Computed values

| Formula | Symmetry | Case | Functional | Remark | Result | experiment |
|---|---|---|---|---|---|---|
| Mg2PSb3 | Cmc21 | - | HSE06 hybrid DFT | - | calculated E$_g$^dir 0.891 eV | - |
| MgGeZn2O4 | I-42m | - | TM | doubtful: it includes the strain energy of another functional's geometry | ΔE$_f$ -1.52 eV per atom | - |
| hexagonal CaH$_2$ | - | relaxed from Cmcm | B3PW91 | - | calculated energy band gap 2.05 eV | - |
| CoNi$_2$Si$_6$ | I4/mmm | - | r2SCAN meta-GGA | - | a-axis lattice constant 3.773 Å; lattice parameter c 16.06 Å; crystal density 5.009 g cm⁻³; mean NN distance 2.300 Å | - |
| CuSO$_4$ | I-4 | - | r2SCAN+SOC | - | largest atomic spin magnetic moment 0.698 Bohr magnetons; magnitude of the largest atomic orbital magnetic moment 0.090 Bohr magnetons | CuSO4 (Pnma): ordered moment 0.83 μB (for Cu, 4.2 K) |
| Ta$_4$CrFe$_3$ | P4/mmm | - | DFT (PBEsol) | - | calculated energy band gap 0.00 eV | - |
| BaSrAu$_3$ | Amm2 | at 2 GPa | PBEsol+D3(BJ) | - | electronic DOS in a window of about ±0.2 eV centered on the Fermi energy 0.443 states/eV per atom | - |
| ScHf$_3$C$_2$Se$_2$ | P3m1 | - | DFT (PBEsol) | - | electronic DOS in a window of about ±0.2 eV centered on the Fermi energy 0.303 states/eV per atom | - |
| Ba$_2$NbMoO$_6$ | Fm-3m | at 20 GPa | HSE06 hybrid DFT | not the ground state | electronic DOS in a window of about ±0.2 eV centered on the Fermi energy 0.124 states/eV per atom; spin polarization near E$_F$ 15.94 %; largest atomic spin magnetic moment 0.069 Bohr magnetons | - |
| Sc$_2$In$_2$AlN$_5$ | R-3m | R-3m ordered phase, 25% dissimilar pairs | HSE06 hybrid DFT | - | calculated energy band gap 2.93 eV | - |
| pyrite-type GeN$_2$ | - | -3% [111] uniaxial strain, lateral dimensions fixed | G0W0+BSE | - | 589 nm reflectivity 18.75 %; real refractive index (589 nm) 2.527 | - |
| CeNi | Cmcm | uniaxial strain ε = -0.5% along [010] | r2SCAN meta-GGA | - | a-axis lattice constant 3.533 Å; lattice parameter b 10.84 Å; lattice parameter c 4.184 Å; crystal density 8.242 g cm⁻³; mean NN distance 2.761 Å; minimum distance from Ce to its nearest neighbors 2.800 Å | CeNi (Cmcm): a = 3.77, b = 10.46, c = 4.37 Å (295 K, on the paper's own axes) |
| AgTlMnTe$_2$ | F222 | at 0.5 GPa | r2SCAN meta-GGA | - | cell volume per atom 28.7 A^3/atom | - |
| AgMnS$_2$ | P6$_3$/mmc | - | DFT (PBEsol) | - | calculated energy band gap 0.00 eV | - |
| FeNi$_9$Cu$_2$ | P4/mmm | - | PBEsol+SOC | - | electronic DOS in a window of about ±0.4 eV centered on the Fermi energy 1.201 states/eV per atom; largest atomic spin magnetic moment 2.752 Bohr magnetons; magnitude of the largest atomic orbital magnetic moment 0.054 Bohr magnetons | - |
| GeSi$_5$ | P-3m1 | - | CHGNet 0.3.0 (machine-learned potential) | without LO-TO splitting | maximum zone-center phonon frequency (no LO-TO splitting) 401 cm-1 | - |
| Ta5C4N | R-3m | - | r2SCAN meta-GGA | - | calculated energy band gap 0.00 eV | - |
| In$_3$S$_4$ | C2/m | - | r2SCAN+D4 | - | ΔE$_f$ -0.75 eV per atom | - |
| Ge$_3$Si$_3$N$_8$ | R3 | - | AM05 | doubtful | hole conductivity effective mass (directional harmonic mean) 1.446 m_e | - |
| Pt$_6$GeSi$_2$ | Fmmm | (001) plane strained biaxially by +1.6%, remaining dimensions unchanged | PET-OMAD-S (machine-learned potential) | - | strain-induced change in total energy 11.07 meV per atom; mean in-plane stress σ$_∥$ (positive = tensile) 6.847 GPa | - |
| LuInCu$_2$Te$_4$ | P2/m | - | r2SCAN meta-GGA | - | calculated E$_g$^dir 0.213 eV | - |
| NbSn$_2$PtS$_8$ | P2/m | - | r2SCAN+D3(BJ) | - | ΔE$_f$ -0.65 eV per atom | - |
| Ni$_8$CuAu$_3$ | P-6m2 | - | EAM (force field) | - | incompressibility 135 GPa | - |
| MgLi2SnS4 | I-42m | - | PBEsol+D3(BJ) | - | electron band mass 0.31 m_e | - |
| WS$_2$ | - | ultrathin sheet, under an in-plane biaxial strain of -1% | PET-OMat-S (machine-learned potential) | - | strain-induced change in total energy 3.078 meV per atom; average in-plane stress (tensile positive) -1.708 N/m | - |
| B$_2$NSb | - | ultrathin sheet, under an in-plane biaxial strain of +2.25% | PBE0@PBE | - | calculated E$_g$^dir 1.655 eV | - |
| AgIrPt$_4$Al$_8$ | P2/m | - | DFT (PBEsol) | - | cell volume per atom 15.4 A^3/atom | - |
| Al2 Lu1 O6 Y1 | P3̄m1 | under uniaxial strain of -1% in the [11̄00] direction | r2SCAN meta-GGA | - | ⟨ε$_⊥$⟩ 0.319 % | - |
| ZnHg$_3$S$_4$ | R3m | - | HSE06 hybrid DFT | - | crystal density 6.743 g cm⁻³; mean NN distance 2.481 Å; a-axis lattice constant 4.096 Å; lattice parameter c 40.44 Å; first-shell ⟨d⟩ at the Zn site 2.339 Å | - |
| Sr3Li2Zn2Sb4 | P-3m1 | - | DFT (PBEsol) | without LO-TO splitting | maximum zone-center phonon frequency (no LO-TO splitting) 408 cm-1 | - |
| C$_3$H$_3$BrN$_2$S$_3$ | P2$_1$/m | biaxially strained by -1% in the (001) plane | rVV10 | - | cell volume per atom 15.7 A^3/atom | - |
| Mg$_2$PtAl | P6$_3$/mmc | - | PET-OMat-S (machine-learned potential) | - | G$_H$ 51.09 GPa; E$_{Hill}$ 128.9 GPa; elastic constant C$_{11}$ 178.2 GPa; elastic constant C$_{12}$ 78.54 GPa; elastic constant C$_{13}$ 44.29 GPa; elastic constant C$_{33}$ 136.0 GPa | - |